Calculated properties

Au4Ta4C3 (R-3m, rhombohedral)
functional: DFT-r2SCAN
atomic volume: 14.3 Å^3/atom

Ga2CrB3O9 (C2/c, monoclinic)
functional: DFT-HSE06
atomic volume: 8.6 Å^3/atom

K4TlVMo2O12 (P-1)
functional: DFT-r2SCAN
atomic volume: 17.7 Å^3/atom

La2SnSb2Te2Se (P4/nmm)
functional: r2SCAN+rVV10
atomic volume: 30.0 Å^3/atom

Be2Cu3B3Te8 (Pc, monoclinic)
functional: r2SCAN+rVV10
atomic volume: 21.7 Å^3/atom

PbO (Pcca)
functional: r2SCAN+rVV10
atomic volume: 18.9 Å^3/atom
experiment: PbO (P4/nmm): volume = 19.67 Å³/atom (182 K, diffraction)

Pt2NiNa2Si3 (P3m1, trigonal)
functional: r2SCAN+rVV10
atomic volume: 19.7 Å^3/atom

W2NbB (P42/n, tetragonal)
functional: DFT-r2SCAN
atomic volume: 13.8 Å^3/atom

La3Ge2Si (Cmcm, orthorhombic)
functional: DFT-r2SCAN
atomic volume: 26.7 Å^3/atom

Sr2LaAlO5 (Fmmm)
functional: DFT-HSE06
atomic volume: 14.3 Å^3/atom

Al5LiTe8 (C2, monoclinic)
functional: r2SCAN+rVV10
atomic volume: 30.9 Å^3/atom

Au2Cr3Si6 (Immm, orthorhombic)
functional: DFT-r2SCAN
atomic volume: 13.3 Å^3/atom